Simulation summary

CdInS$_{2}$Br (space group C2/m) | HSE06@PBE | calculated E$_{g}$ 2.25 eV
Li$_{2}$HOI (space group Pnma), (001) face, 9.9 Å thin film | DFT (PBE) | separation of the film's two opposite outermost atomic planes 9.188 angstrom | minimum nearest-neighbour distance 0.973 angstrom
In3PAsSb (space group Cm), (010) surface, 6.5 Å film | DFT-LDA | EA 4.64 eV
ST12 Ge, (001) face, d$_{slab}$ = 7.2 Å, hydrogen termination | hybrid DFT (HSE06) | EA 3.45 eV
ordered W$_{0.5}$Mo$_{0.5}$O$_{3}$ (space group Pmc2$_{1}$), isolated sheet, 2-layer stack | HSE06@PBE | calculated minimum direct band gap 3.314 eV
ScTaC2 (space group R-3m), (11-20) surface, 9.5 Å film | DFT (PBEsol) | work function 3.69 eV
ordered In$_{0.25}$Ga$_{0.25}$Al$_{0.5}$P (space group Cm), (010) face, 9.8 Å thin film | HSE06@PBE | calculated E$_{g}$ 1.71 eV
MoPt2-type VPt$_{2}$ (space group Immm), (010) face, 5.7 Å thin film | revPBE | calculated E$_{g}$ 0.00 eV
Ga$_{6}$Se$_{3}$Te$_{2}$S, isolated sheet | PBE+D4 (remark: doubtful: it includes the strain energy of another functional's geometry) | E$_{mix}$ (reference: Ga$_{2}$SeS and Ga$_{2}$SeTe sheets of the same type) -10.28 meV/atom
InAlPAs (space group R3m), (11-20) surface, 6.2 Å film | DFT (PBE) | EA 4.74 eV
LaNiZn (space group P-62m), (10-10) face, 6.2 Å thin film | DFT (PBEsol) | average nearest-neighbor distance 2.637 angstrom | separation of the film's two opposite outermost atomic planes 4.857 angstrom | minimum nearest-neighbour distance 2.500 angstrom
YHg (space group Pm-3m), (110) face, 13.0 Å thin film | DFT (r2SCAN) | average nearest-neighbor distance 3.169 angstrom | separation of the film's two opposite outermost atomic planes 10.45 angstrom | minimum nearest-neighbour distance 3.154 angstrom
LaRhGe$_{3}$ (space group I4mm), (100) face, 4.5 Å thin film | DFT (r2SCAN) | work function 4.31 eV
Mo$_{3}$CrN$_{4}$ (space group P-3m1) | RPBE | N(E) within ~0.2 eV of E$_{F}$ 0.479 states/eV per atom
NaGeN (space group P6$_{3}$mc), (11-20) face, 4.7 Å thin film | PET-OMat-S (machine-learned potential) | surface energy 0.66 J/m^2
In$_{2}$Si$_{2}$O$_{7}$ (space group C2/m), (110) face, 5.2 Å thin film | SevenNet-l3i5+D3(BJ) (machine-learned potential) | surface energy 1.07 J/m^2
TiPtSi$_{2}$, slab model of the (010) surface, approximately 13 Å thick, indexed in the unit cell of the ordered structure | DFT-LDA | work function 4.98 eV
ordered Rb$_{0.5}$K$_{0.5}$Cl (space group R-3m), (11-20) face, 6.8 Å thin film | DFT (PBEsol) | surface energy 0.26 J/m^2
SC16 GaAs (space group Pa-3), (110) face, 4.9 Å thin film | WC (remark: doubtful: the cells may differ in a second way, such as a distortion that only some of them made, so their differences needn't come from the stated change) | valence band maximum below the vacuum level 4.95 eV; vs experimental value: GaAs (F-43m): ionisation energy = 5.47 eV ((110) face)
PtSeTe (space group P3m1) | DFT (PBE) | N(E) within ~0.2 eV of E$_{F}$ 0.323 states/eV per atom | mean Fermi speed 5.157 10⁵ m/s
AlSiGeTaO$_{8}$ (space group I-4m2) | SevenNet-0 (machine-learned potential) | ΔE$_{f}$ -2.44 eV/atom
ordered TaAs$_{0.5}$P$_{0.5}$ (space group Imm2), (010) face, 3.4 Å thin film | DFT-LDA | valence band maximum below the vacuum level 5.08 eV
CdCl2-type NiI$_{2}$, neutral Li$_\text{i}$ defect, 24 atoms/cell | rev-vdW-DF2 | maximum host-atom displacement 0.155 angstrom
LiNaAg2O2 (space group C2/c), neutral Na-on-Li antisite, 24-atom cell | DFT (PBE) | avg. 1NN radial relaxation around the defect (+ outward, − inward) 0.207 angstrom | maximum host-atom displacement 0.423 angstrom